{"formula": "K2Te", "sg": "Fm-3m", "xc": "r²SCAN+rVV10", "cell volume per atom [Å^3/atom]": 44.6, "experimental value": "volume = 46.50 Å³/atom (diffraction)"}
{"formula": "Th3Si2", "sg": "P4/mbm", "xc": "BEEF-vdW, with its ensemble's spread", "heat of formation [eV atom⁻¹]": -0.66, "experimental value": "formation enthalpy = -279.6 kJ/mol (298 K)"}
{"formula": "ZnCr2O4", "sg": "Fd-3m", "case": "cell and ions relaxed in r2SCAN+U", "xc": "r²SCAN+U with independent particles and r²SCAN+U's gap, at 589 nm", "RI": 2.30, "birefringence δ": 0.0116}
{"formula": "K2ReH9", "sg": "P-62m", "xc": "HSEsol", "calculated VBM–CBM gap [eV]": 6.34}
{"formula": "Nb2AlC MAX phase", "xc": "optB88-vdW", "elastic constant C33 [GPa]": 289, "elastic constant C44 [GPa]": 137, "elastic constant C66 [GPa]": 108}
{"formula": "LaCuOSe", "sg": "P4/nmm", "case": "on the r2SCAN structure", "xc": "r²SCAN0", "calculated direct gap E_g^dir [eV]": 3.68, "experimental value": "band gap = 2.8 eV (direct)"}
{"formula": "Ta4AlC3", "sg": "P63/mmc", "xc": "revPBE", "cell volume per atom [Å^3/atom]": 13.1, "experimental value": "volume = 12.64 Å³/atom (293 K, diffraction)"}
{"formula": "fluorite CdF2", "sg": "Fm-3m", "xc": "LAK", "a-axis lattice constant [Å]": 5.436, "experimental value": "a = 5.4 Å (fluorite, 298 K)"}
{"formula": "B19 TiPt", "xc": "RPBE", "cell volume per atom [Å^3/atom]": 16.0, "experimental value": "TiPt (Pm-3m): volume = 16.26 Å³/atom (diffraction)"}
{"formula": "Laves phase CsBi2", "sg": "Fd-3m", "xc": "DFT-r2SCAN", "heat of formation [eV atom⁻¹]": -0.35}
{"formula": "K2Si4O9 wadeite", "xc": "BLYP", "a-axis lattice constant [Å]": 6.765, "lattice parameter c [Å]": 9.672, "experimental value": "a = 6.612, c = 9.51 Å (diffraction)"}
{"formula": "AuSe", "sg": "C2/m", "xc": "PBE0", "a-axis lattice constant [Å]": 9.692, "b-axis length [Å]": 3.682, "lattice parameter c [Å]": 6.358, "β angle [degrees]": 102.40, "experimental value": "a = 8.355, b = 3.663, c = 6.262 Å (X-ray diffraction, on the paper's own axes)"}